Benchmark for LaOI (P4/nmm)

Volume
- calculated, PET-MAD-S 1.6+D3(BJ) (machine-learned potential): 25.65 Å³/atom
- calculated, WC: 25.54 Å³/atom
- calculated, r2SCAN: 27.61 Å³/atom
- calculated, optB86b-vdW: 26.04 Å³/atom
- calculated, MACE-MPA-0+D3(BJ) (machine-learned potential): 25.35 Å³/atom
- calculated, vdW-DF2: 29.3 Å³/atom
- calculated, PBEsol: 25.92 Å³/atom
- calculated, PET-OMat-S (machine-learned potential): 28.37 Å³/atom
- calculated, r2SCAN+D4: 26.75 Å³/atom
- calculated, PBE: 28.89 Å³/atom
- calculated, optB88-vdW: 26.65 Å³/atom
- calculated, BEEF-vdW: 28.74 Å³/atom
- calculated, LDA: 24.6 Å³/atom
- calculated, PET-OMat-S+D3(BJ) (machine-learned potential): 25.65 Å³/atom
- lab: 26.12 Å³/atom (diffraction)

Band gap
- calculated, HSE06@PBE: 5.13 eV
- calculated, PBE+D3: 3.20 eV
- calculated, PBE+D3(BJ)+SOC: 2.89 eV
- calculated, PBEsol: 3.22 eV
- calculated, vdW-DF-cx: 3.22 eV
- calculated, HSE06: 4.59 eV
- calculated, r2SCAN+D3: 3.76 eV
- calculated, LDA: 3.06 eV
- calculated, vdW-DF3-opt2: 3.15 eV
- calculated, GW (G0W0@PBE): 5.42 eV
- calculated, revPBE: 3.29 eV
- calculated, PBE: 3.25 eV
- calculated, HSE06+D3(BJ): 4.63 eV
- calculated, r2SCAN: 3.82 eV
- lab: 4.82 eV (optical gap, powder, diffuse reflectance edge)

Lattice constant a
- calculated, PBE+D3(BJ): 4.139 Å
- calculated, r2SCAN+D3(BJ): 4.149 Å
- calculated, PBEsol: 4.112 Å
- lab: 4.144 Å
- lab: 4.14 Å (PbFCl type)